Simulation summary

Within MACE-MPA-0 (machine-learned potential), PbB2CGe in Ima2 is found to have a softest optical mode frequency at q = 0 (negative if unstable) of -49.25 cm^-1.
hexagonal MoPI in No. 187 was studied in optB88-vdW, where its DOS within ~0.2 eV of E_F equals 0.846 states/eV per atom, its electron spin polarization in an energy window around E_F equals 55.12 % and its maximum local spin moment equals 1.672 μ_B.
Within PET-OMat-S (machine-learned potential), rhombohedral LiY₃Pd₂Cd₂ in No. 166 is found to have a bulk modulus B of 50 GPa.
Within DFT-PBEsol, rhombohedral NaBiS₂ in No. 166 (-1.6% biaxial strain parallel to (0001)) is found to have a V/N of 23 A^3/atom.
Within DFT-PBEsol, trigonal ordered Ga₀.₅Al₀.₅N in No. 156 is found to have a static dielectric constant κ of 9.
Within DFT-PBE, LaLuAl2O6 in R32 (remark: doubtful) is found to have a hole effective mass (harmonic mean over directions) of 0.964 mₑ.
monoclinic Hg₇SeSTe₅ in No. 8 (+1.5% biaxial strain parallel to (001)) was studied in DFT (LDA), where its V/N equals 32 A^3/atom.
Within GW (G0W0 from PBE), gamma-GaSe is found to have a computed bandgap of 1.7 eV. As measured, it has a band gap of 2.0 eV.